compound, space group, method, result, measured
SiP2O7, P21/c, r2SCAN, atomic volume 9.4 Å^3/atom, SiP2O7 (P63): volume = 11.48 Å³/atom (diffraction)
LiZrSi, "Pnma, no. 62", PBE, atomic volume 16.2 Å^3/atom, -
LuCo2GeSi, "P4/nmm, no. 129", r2SCAN, K0 156 GPa, -
D03 FeCo3, -, PBE, largest site-resolved magnetic moment 2.68 μB; μ_0M_s 2.05 T; abs((N_↑ − N_↓)/(N_↑ + N_↓)) at EF 77 %; FM stabilisation energy against the most favourable competing order 198 meV per magnetic atom, -